Task: estimate the r2SCAN meta-GGA result for Sr2Sc2O5 in Pbam.
Answer: ε<sub>elec</sub> from r2SCAN 3.85

Q: What does r2SCAN meta-GGA give for ordered In<sub>1.5</sub>Al<sub>0.5</sub>O<sub>3</sub> in R-3?
A: The ε<sub>elec</sub> from r2SCAN is 3.99.

Q: What does r2SCAN meta-GGA give for Y<sub>2</sub>SrF<sub>8</sub> in C2/m?
A: The ε<sub>elec</sub> from r2SCAN is 2.41.

Task: estimate the r2SCAN meta-GGA result for ordered Hg<sub>0.2</sub>Cd<sub>0.8</sub>Te in I-4.
Answer: ε<sub>elec</sub> from r2SCAN 8.48

Experiment gives Mg2Si (Fm-3m) an electronic permittivity of 13.3 (300 K, quoted from Madelung's handbook).
Q: What does r2SCAN meta-GGA give for Mg2Si in Fm-3m?
A: The ε<sub>elec</sub> from r2SCAN is 12.77.

Task: estimate the r2SCAN meta-GGA result for TlCaAsO<sub>4</sub>·6H<sub>2</sub>O in Pmn2<sub>1</sub>.
Answer: ε<sub>elec</sub> from r2SCAN 2.57

Task: estimate the r2SCAN meta-GGA result for MgCu<sub>2</sub>SiTeSe<sub>3</sub> in Cm.
Answer: ε<sub>elec</sub> from r2SCAN 7.74

Q: What does r2SCAN meta-GGA give for Ga<sub>2</sub>ZnGeN<sub>4</sub> in I-42m?
A: The ε<sub>elec</sub> from r2SCAN is 5.56.

Task: estimate the r2SCAN meta-GGA result for Ga<sub>2</sub>MgSiN<sub>4</sub> in I-42m.
Answer: ε<sub>elec</sub> from r2SCAN 4.77

Task: estimate the r2SCAN meta-GGA result for Ag<sub>2</sub>SrGeS<sub>4</sub> in I222.
Answer: ε<sub>elec</sub> from r2SCAN 6.08

Q: What does r2SCAN meta-GGA give for Ga<sub>2</sub>ZnS<sub>4</sub> in P-42m?
A: The ε<sub>elec</sub> from r2SCAN is 5.55.

Experimentally, ZnSnP2 (I-42d) has an electronic permittivity of 8.08 (chalcopyrite, 300 K).
Task: estimate the r2SCAN meta-GGA result for chalcopyrite ZnSnP2 in I-42d.
Answer: ε<sub>elec</sub> from r2SCAN 10.54

Task: estimate the r2SCAN meta-GGA result for Nb2SbS10 in P21212.
Answer: ε<sub>elec</sub> from r2SCAN 5.35

Task: estimate the r2SCAN meta-GGA result for spinel Sn3N4 in Fd-3m.
Answer: ε<sub>elec</sub> from r2SCAN 7.25

Q: What does r2SCAN meta-GGA give for Bi<sub>4</sub>O<sub>4</sub>Se<sub>3</sub> in Cm?
A: The ε<sub>elec</sub> from r2SCAN is 11.48.

Task: estimate the r2SCAN meta-GGA result for ZrPbO<sub>4</sub> in P2/c.
Answer: ε<sub>elec</sub> from r2SCAN 5.41

Q: What does r2SCAN meta-GGA give for GaLaBaO<sub>4</sub> in P2<sub>1</sub>2<sub>1</sub>2<sub>1</sub>?
A: The ε<sub>elec</sub> from r2SCAN is 4.04.

Task: estimate the r2SCAN meta-GGA result for HgAg<sub>2</sub>SiS<sub>4</sub> in I-42m.
Answer: ε<sub>elec</sub> from r2SCAN 6.87

Task: estimate the r2SCAN meta-GGA result for TbHI2 in R3m.
Answer: ε<sub>elec</sub> from r2SCAN 4.85

Task: estimate the r2SCAN meta-GGA result for Lu<sub>2</sub>CaO<sub>4</sub> in Pnma.
Answer: ε<sub>elec</sub> from r2SCAN 3.99

Q: What does r2SCAN meta-GGA give for BaHfB<sub>2</sub>O<sub>6</sub> in R-3?
A: The ε<sub>elec</sub> from r2SCAN is 3.19.

In experiments on In2HgTe4 (defect stannite, I-42m), the electronic permittivity is 8.53 (single crystal, along c, 300 K, infrared reflectivity).
Q: What does r2SCAN meta-GGA give for defect chalcopyrite In<sub>2</sub>HgTe<sub>4</sub>?
A: The ε<sub>elec</sub> from r2SCAN is 9.71.

Q: What does r2SCAN meta-GGA give for Tb2H4Se in R-3m?
A: The ε<sub>elec</sub> from r2SCAN is 7.35.

Q: What does r2SCAN meta-GGA give for Sb<sub>4</sub>S<sub>5</sub> in P2<sub>1</sub>?
A: The ε<sub>elec</sub> from r2SCAN is 7.05.

Q: What does r2SCAN meta-GGA give for Sc2Se3 in Fddd?
A: The ε<sub>elec</sub> from r2SCAN is 8.53.

Q: What does r2SCAN meta-GGA give for SnIn<sub>2</sub>ZnO<sub>6</sub> in R3?
A: The ε<sub>elec</sub> from r2SCAN is 4.36.

Q: What does r2SCAN meta-GGA give for ordered MgTe<sub>0.5</sub>Se<sub>0.5</sub> in R3m?
A: The ε<sub>elec</sub> from r2SCAN is 4.66.

Experimentally, WO3 (phase not stated) has an electronic permittivity of 5 (298 K, evaporated film).
Task: estimate the r2SCAN meta-GGA result for WO3 in P21/c.
Answer: ε<sub>elec</sub> from r2SCAN 5.60

Q: What does r2SCAN meta-GGA give for SrSi<sub>2</sub>O<sub>5</sub> in Cmce?
A: The ε<sub>elec</sub> from r2SCAN is 3.19.

Q: What does r2SCAN meta-GGA give for wurtzite MgTe?
A: The ε<sub>elec</sub> from r2SCAN is 4.95.

Q: What does r2SCAN meta-GGA give for Al<sub>3</sub>Ca<sub>3</sub>N<sub>5</sub> in P-1?
A: The ε<sub>elec</sub> from r2SCAN is 4.80.

Q: What does r2SCAN meta-GGA give for MgCdTe2 in R3m?
A: The ε<sub>elec</sub> from r2SCAN is 6.09.